Simulation summary

Q: What does SCAN give for Nb3Cr3C4 [P4mm] (at 2.5 GPa)?
A: The magnetization M is 0.81 Bohr magnetons per atom.

Q: What does WC give for Co3Pd [No. 166] (-0.75% biaxial strain in the (0001) plane)?
A: The magnetization M is 1.35 Bohr magnetons per atom.

Q: What does PBE give for iron distannide (FeSn2) [No. 69] (+2% uniaxial strain along [001], other dimensions held)?
A: The magnetization M is 0.00 Bohr magnetons per atom.

Task: estimate the PBEsol+U result for MnRb2Te2 [No. 72] (at 2 GPa).
Answer: magnetization M 1.00 Bohr magnetons per atom

Task: estimate the LDA (VWN) result for C14 Fe2Zr (at 4.5 GPa).
Answer: magnetization M 0.87 Bohr magnetons per atom
Experiment gives Fe2Zr (cubic Laves, Fd-3m) at ambient pressure a saturation moment per atom of 1.04 μB (polycrystal, 4.2 K, saturation magnetization).

Task: estimate the LDA+U result for Bi2CoGeO6 [No. 146] (-1.5% biaxial strain in the (0001) plane).
Answer: magnetization M 0.30 Bohr magnetons per atom

Q: What does r2SCAN give for MoVTi2Se8 [P2/m] (on the lattice of MoVSn2Se8)?
A: The magnetization M is 0.27 Bohr magnetons per atom.

Task: estimate the PBE result for CsCoCl3 [P63/mmc] (spins alternating (0001) planes).
Answer: magnetization M 0.00 Bohr magnetons per atom

Task: estimate the PBE+U result for rhodochrosite (manganese carbonate) (spins alternating (0001) planes).
Answer: magnetization M 0.00 Bohr magnetons per atom

Task: estimate the PBE result for IrCo5 [Amm2] (at 1.5 GPa).
Answer: magnetization M 1.37 Bohr magnetons per atom

Q: What does PBEsol+U give for Hf2O8VZr [No. 65] (-2.4% biaxial strain in the (001) plane)?
A: The magnetization M is 0.08 Bohr magnetons per atom.

Task: estimate the SCAN result for Mn2NiPtSb2 [No. 189].
Answer: magnetization M 1.35 Bohr magnetons per atom

Q: What does LDA give for PtTe4V [No. 10] (+0.75% uniaxial strain along [001])?
A: The magnetization M is 0.26 Bohr magnetons per atom.

Q: What does PBE give for C8Mn6Ta7 [No. 175]?
A: The magnetization M is 0.28 Bohr magnetons per atom.

Q: What does SCAN give for barium manganite (BaMnO3) [No. 186] (+1.5% biaxial strain in the (0001) plane)?
A: The magnetization M is 0.60 Bohr magnetons per atom.

Q: What does PBE give for pyrochlore Mn2O7Y2 (spins alternating (001) planes)?
A: The magnetization M is 0.00 Bohr magnetons per atom.
As measured, Mn2O7Y2 (Fd-3m) has a saturation moment per atom of 0.4818 μB (powder, 5 K, magnetization versus field).

Q: What does PBE give for CrFeCuIn [P4mm] (at 4 GPa) (remark: not the ground state)?
A: The magnetization M is 1.27 Bohr magnetons per atom.

Q: What does PBE give for copper metavanadate (CuV2O6) [No. 2] (-1.5% biaxial strain in the (010) plane)?
A: The magnetization M is 0.11 Bohr magnetons per atom.

Q: What does PBEsol give for C5CrTa4 [No. 166] (-1.5% biaxial strain in the (10-10) plane) (remark: doubtful)?
A: The magnetization M is 0.16 Bohr magnetons per atom.

Task: estimate the PBEsol result for FePt [No. 166] (-1% biaxial strain in the (0001) plane) (remark: not the ground state).
Answer: magnetization M 0.00 Bohr magnetons per atom
Experiment gives unstrained FePt (P4/mmm) a saturation moment per atom of 1.7 μB (magnetization).

Task: estimate the r2SCAN result for Fe2GeMn [No. 166] (+3% biaxial strain in the (0001) plane).
Answer: magnetization M 0.95 Bohr magnetons per atom
In the lab, unstrained Fe2GeMn (hexagonal DO19, P63/mmc) shows a saturation moment per atom of 1.212 μB (5 K, vibrating sample magnetometry).

Task: estimate the PBEsol result for Co3Ni3Ru2 [No. 115] (on the lattice of Fe2Co3Ni3) (remark: doubtful).
Answer: magnetization M 0.51 Bohr magnetons per atom

Q: What does PBE give for Fe3Pt3PdNi5 [Pm] (+1.5% uniaxial strain along [100], other dimensions held)?
A: The magnetization M is 1.19 Bohr magnetons per atom.

Q: What does LDA give for O8TiV3 [No. 12] (+1.5% shear strain between [100] and [010])?
A: The magnetization M is 0.23 Bohr magnetons per atom.

Q: What does PBE give for L12 Ni3Fe [Pm-3m] (+2.4% biaxial strain in the (001) plane)?
A: The magnetization M is 1.21 Bohr magnetons per atom.
When unstrained Ni3Fe (Cu3Au type, Pm-3m) is measured, the saturation moment per atom is 1.2 μB (ordered, approximate).

Q: What does PBEsol give for Ge6Mn3Ta3Y [No. 183]?
A: The magnetization M is 0.46 Bohr magnetons per atom.

Task: estimate the r2SCAN result for FeMgO3 [No. 148].
Answer: magnetization M 0.40 Bohr magnetons per atom

Task: estimate the PBE result for Co4Mo3W [No. 187].
Answer: magnetization M 0.24 Bohr magnetons per atom

Task: estimate the PBE result for a sheet of CuI6Zn2 (remark: doubtful).
Answer: magnetization M 0.05 Bohr magnetons per atom

Q: What does WC give for Ni [Fm-3m]?
A: The magnetization M is 0.61 Bohr magnetons per atom.
In experiments on Ni (Fm-3m), the saturation moment per atom is 0.61 μB (fcc).

Task: estimate the PBEsol result for O6PbRuSr2 [No. 123].
Answer: magnetization M 0.24 Bohr magnetons per atom

Q: What does PBE give for BaMnSb2 [No. 139] (+1% biaxial strain in the (001) plane)?
A: The magnetization M is 0.00 Bohr magnetons per atom.